{"formula": "Mo1 Ta2 Ti1", "sg": "Immm, No. 71", "xc": "r2SCAN meta-GGA", "volume [Å³/atom]": 17.1}
{"formula": "Au4 Mn3", "sg": "I4/mmm, No. 139", "xc": "r2SCAN meta-GGA", "remark": "not the ground state", "volume [Å³/atom]": 16.9}
{"formula": "Ge1 Sn3 Y3", "sg": "Cmcm, No. 63", "xc": "DFT (PBEsol)", "volume [Å³/atom]": 25.2}
{"formula": "F5 La1 Sr1", "sg": "C2/c, No. 15", "xc": "DFT (PBEsol)", "volume [Å³/atom]": 14.8}
{"formula": "Ca1 In2 S1 Te3", "sg": "C2, No. 5", "xc": "HSE06 hybrid DFT", "volume [Å³/atom]": 32.3}
{"formula": "Cu2 Pd1 Ti2 Zn2", "sg": "R-3m, No. 166", "xc": "DFT (PBEsol)", "volume [Å³/atom]": 13.6}
{"formula": "Al1 As1 In1 Sb1", "sg": "R3m, No. 160", "xc": "DFT (PBEsol)", "volume [Å³/atom]": 28.6}
{"formula": "Ag1 Cu2 I4", "sg": "C2, No. 5", "xc": "r2SCAN meta-GGA", "volume [Å³/atom]": 32.4}
{"formula": "LaY2In6", "sg": "P6/mmm", "xc": "PET-OMAD-S (machine-learned potential)", "volume [Å³/atom]": 25.1}
{"formula": "Ge6 S2 Se3 Te1", "sg": "P1, No. 1", "xc": "DFT (PBEsol)", "volume [Å³/atom]": 21.9}
{"formula": "HfCoSi", "sg": "P4/nmm", "xc": "r²SCAN+rVV10", "volume [Å³/atom]": 14.4}
{"formula": "AsO", "sg": "P-1", "xc": "r²SCAN+D3(BJ)", "volume [Å³/atom]": 15.7}
{"formula": "Cr1 Mo4 Nb1", "sg": "P4/mmm, No. 123", "xc": "DFT (PBEsol)", "volume [Å³/atom]": 15.0}
{"formula": "Cu2 Ni5", "sg": "C2/m, No. 12", "xc": "DFT (PBEsol)", "volume [Å³/atom]": 10.6}
{"formula": "Ni6 Rh3 Ta2 V1", "sg": "C2/m, No. 12", "xc": "r2SCAN meta-GGA", "volume [Å³/atom]": 12.5}
{"formula": "VRh3", "sg": "Pm-3m", "xc": "SevenNet-0 (machine-learned potential)", "volume [Å³/atom]": 13.9, "lab value": "volume = 13.66 Å³/atom (diffraction)"}